First-principles data

SevenNet-l3i5 (machine-learned potential) run on CoInO4 (P21/c), on the lattice of IrInO4 (remark: without LO-TO splitting) finished: highest optical phonon frequency at Γ = 581 cm-1
PBEsol run on TiW2Ir (P42/mmc) (remark: without LO-TO splitting) finished: highest optical phonon frequency at Γ = 391 cm-1
r2SCAN run on Hg3HfTi2N6 (C2/m) (remark: without LO-TO splitting) finished: highest optical phonon frequency at Γ = 746 cm-1
r2SCAN run on tetragonal FeHgNNi₂ (P4/mmm), using the FeNi₂ZnN cell parameters (remark: without LO-TO splitting) finished: highest optical phonon frequency at Γ = 696 cm-1
r2SCAN run on In2PBi (I-42d) (remark: without LO-TO splitting) finished: highest optical phonon frequency at Γ = 300 cm-1
HISS run on trigonal CuLaS₂ (P3m1), under +0.75% shear between [0001] and [11̄00] (remark: without LO-TO splitting) finished: highest optical phonon frequency at Γ = 319 cm-1
PET-OMAD-S (machine-learned potential) run on SrGaAlTeSe3 (Aem2) (remark: without LO-TO splitting) finished: highest optical phonon frequency at Γ = 375 cm-1
rev-vdW-DF2 run on Ag2ZnGeTe4 (I-42m) (remark: without LO-TO splitting) finished: highest optical phonon frequency at Γ = 204 cm-1
SevenNet-l3i5 (machine-learned potential) run on tetragonal InIrO₄ (I4₁md) (remark: without LO-TO splitting) finished: highest optical phonon frequency at Γ = 704 cm-1
PBEsol run on orthorhombic TaV₂W₃ (Amm2) (remark: without LO-TO splitting) finished: highest optical phonon frequency at Γ = 273 cm-1
PBEsol run on monoclinic SSeTeZn₃ (Cm), under +3.38% shear between [001] and [010] (remark: without LO-TO splitting) finished: highest optical phonon frequency at Γ = 303 cm-1
r2SCAN run on orthorhombic InMg₃Ni₂Rh₂ (Fmmm), biaxially strained by +3% in the (100) plane, cell otherwise fixed (remark: without LO-TO splitting) finished: highest optical phonon frequency at Γ = 303 cm-1
HSE06 run on Mg4ZnSe5 (R3m), on the lattice of Mg4ZnS5 (remark: without LO-TO splitting) finished: highest optical phonon frequency at Γ = 394 cm-1
PET-OMat-S (machine-learned potential) run on NiTi martensite, under +1.2% shear between [100] and [010] (remark: without LO-TO splitting) finished: highest optical phonon frequency at Γ = 240 cm-1
PBEsol run on cubic Ni₂O₄Sn (Fd3̄m), using the Ni₂GeO₄ cell parameters (remark: without LO-TO splitting) finished: highest optical phonon frequency at Γ = 715 cm-1
PBEsol run on hexagonal Cu₂Ge₂YZr (P6̄m2) (remark: without LO-TO splitting) finished: highest optical phonon frequency at Γ = 257 cm-1
PET-OMat-S (machine-learned potential) run on tetragonal NiPtW (P4/nmm) (remark: without LO-TO splitting) finished: highest optical phonon frequency at Γ = 242 cm-1
PBEsol run on Hf5Cd (P4/mmm) (remark: without LO-TO splitting) finished: highest optical phonon frequency at Γ = 144 cm-1
PET-OMat-S (machine-learned potential) run on KAuCl2 (R-3m) (remark: without LO-TO splitting) finished: highest optical phonon frequency at Γ = 326 cm-1
r2SCAN run on trigonal As₂BaO₈Ti (P3̄m1) (remark: without LO-TO splitting) finished: highest optical phonon frequency at Γ = 1003 cm-1
r2SCAN run on tetragonal Al₄Ir₆TaV (I4/mmm) (remark: without LO-TO splitting) finished: highest optical phonon frequency at Γ = 402 cm-1
HSE03 run on half-Heusler CuMgBi (F-43m), at 3 GPa (remark: without LO-TO splitting) finished: highest optical phonon frequency at Γ = 201 cm-1
PBEsol run on rhombohedral GaIn₃N₇Sc₃ (R3m), ε_biax = +0.5% in the (0001) plane (remark: without LO-TO splitting) finished: highest optical phonon frequency at Γ = 628 cm-1
PET-OMat-S+D3(BJ) (machine-learned potential) run on tetragonal As₂GeMg (I4̄2d), at a pressure of 4.5 GPa (remark: without LO-TO splitting) finished: highest optical phonon frequency at Γ = 329 cm-1
MACE-MPA-0 (machine-learned potential) run on orthorhombic Pb₃Se₂SnTe₂ (Fmm2) (remark: without LO-TO splitting) finished: highest optical phonon frequency at Γ = 116 cm-1
r2SCAN run on tetragonal ordered Hg₂Se₀.₅S₀.₅Po (I4̄) (remark: without LO-TO splitting) finished: highest optical phonon frequency at Γ = 224 cm-1
PBEsol run on monoclinic ordered Mg₀.₂₅Zn₀.₇₅Se₀.₅Te₀.₅ (Cm) (remark: without LO-TO splitting) finished: highest optical phonon frequency at Γ = 280 cm-1
HSE06 run on orthorhombic Co₂Ta₃W (Fmm2) (remark: without LO-TO splitting) finished: highest optical phonon frequency at Γ = 360 cm-1
PBEsol run on tetragonal AuCu₂In (I4̄m2) (remark: without LO-TO splitting) finished: highest optical phonon frequency at Γ = 180 cm-1
HSE06 run on orthorhombic LaNi₂OP (Cmcm) (remark: without LO-TO splitting) finished: highest optical phonon frequency at Γ = 384 cm-1
PBEsol run on trigonal LaLi₂NaP₂ (P3̄m1) (remark: without LO-TO splitting) finished: highest optical phonon frequency at Γ = 402 cm-1
rVV10 run on orthorhombic C₂CuN₃ (Cmcm), ε_biax = +1% in the (001) plane (remark: without LO-TO splitting) finished: highest optical phonon frequency at Γ = 2322 cm-1; vs observed: unstrained C2CuN3 (Cmcm): highest zone-centre phonon = 2294 cm⁻¹ (powder, Raman and infrared spectroscopy)